Task: estimate the DFT (r2SCAN) result for tetragonal Pt15 Si8 Zn1 in I$\bar{4}$m2.
Answer: net spin moment 0.00 Bohr magnetons per atom

Task: estimate the hybrid DFT (HSE06) result for tetragonal Li6 O7 Si2 in P$\bar{4}$2$_{1}$m.
Answer: calculated E$_{g}$ (direct) 6.89 eV

Task: estimate the r2SCAN+rVV10 result for RbAuPb3 in I4mm.
Answer: equilibrium crystal shape (ECS) elongation 1, flatness of the equilibrium crystal shape 1.05, area fraction of the dominant facet family in the Wulff shape 28 %, area-weighted mean surface energy from the Wulff construction 0.50 J m-2, ΔE$_{f}$ (5 nm particle) -0.094 eV atom⁻¹ and sphericity (Wulff construction) 0.97

Q: What does DFT (r2SCAN) give for the (100) surface of Ga7Al24CrN32 in Cm?
A: The E$_{surf}$ is 2.12 J m-2.

Q: What does DFT-PBEsol give for tetragonal Hf1 N1 Ta1 in P4/nmm?
A: The crystal density is 14.93 g/cm^3, the energy relative to the most stable decomposition products is 47 meV/atom and the total density of states (TDOS) at E$_{F}$ is 0.49 per eV per atom.

Task: estimate the DFT (r2SCAN) result for a (131)-oriented orthorhombic B1 Re1 W1 surface in Fmmm.
Answer: E$_{vac}$ − E$_{F}$ 4.88 eV

Task: estimate the DFT (r2SCAN) result for CuHg2InS4 in I-4.
Answer: crystal density 6.26 g/cm^3, energy relative to the most stable decomposition products 10 meV/atom and atomization energy per atom 2.80 eV atom⁻¹

Task: estimate the DFT (r2SCAN) result for tetragonal Mn7 N2 Zn1 in P4/mmm.
Answer: crystal density 6.52 g/cm^3, energy relative to the most stable decomposition products -17 meV/atom, atomization energy per atom 3.72 eV atom⁻¹ and total density of states (TDOS) at E$_{F}$ 0.24 per eV per atom

Q: What does hybrid DFT (HSE06) give for rhombohedral Pb2 Se1 Te1 in R$\bar{3}$m?
A: The calculated E$_{g}$ (direct) is 0.94 eV.
Experimentally, PbSe0.5Te0.5 (alloy, Fm-3m) has a band gap of 0.3 eV (300 K, optical gap).

Q: What does DFT (r2SCAN) give for Y4OSe3 in I4/mmm?
A: The crystal density is 5.77 g/cm^3, the energy relative to the most stable decomposition products is 254 meV/atom, the atomization energy per atom is 5.44 eV atom⁻¹ and the total density of states (TDOS) at E$_{F}$ is 0.40 per eV per atom.

Q: What does learned potential, on a structure that it relaxed and DFT didn't give for a (104)-oriented tetragonal Al4 Co1 Fe3 surface in P4/mmm?
A: The ΔE_C* (MLFF energy and relaxation, not DFT-relaxed) is 2.45 eV, the ΔE_O* (MLFF energy and relaxation, not DFT-relaxed) is -0.89 eV and the adsorption energy of C relative to that of O from a machine-learned potential, on a structure relaxed with that potential rather than DFT is 3.34 eV.

Task: estimate the DFT (r2SCAN) result for monoclinic Ca1 Ga1 Li1 N2 in P2$_{1}$/c.
Answer: crystal density 4.10 g/cm^3, energy relative to the most stable decomposition products -42 meV/atom and atomization energy per atom 4.08 eV atom⁻¹
As measured, Ca1 Ga1 Li1 N2 (monoclinic) has a density of 4.042 g/cm³ (173 K, calculated from X-ray cell).

Q: What does hybrid DFT (HSE06) give for Sc2In4O9 in P-3c1?
A: The calculated E$_{g}$ (direct) is 4.19 eV and the calculated E$_{g}$ (with SOC) is 4.06 eV.

Q: What does DFT (r2SCAN) give for a (10$\bar{1}$1)-oriented rhombohedral Pt3 Te2 surface in R32?
A: The E$_{vac}$ − E$_{F}$ is 4.54 eV.

Task: estimate the DD-RSH-CAM, as a correction to r2SCAN+rVV10 result for the (010) surface of In2SiS3 in P-1.
Answer: electron affinity χ calculated with DD-RSH-CAM 3.01 eV and DD-RSH-CAM ionization energy (IE) of the lowest-energy facet 5.03 eV

Q: What does hybrid DFT (HSE06) give for orthorhombic As3 Nd1 Zn3 in Ama2 (remark: 4f levels left out)?
A: The calculated E$_{g}$ (direct) is 1.35 eV and the calculated E$_{g}$ (with SOC) is 0.48 eV.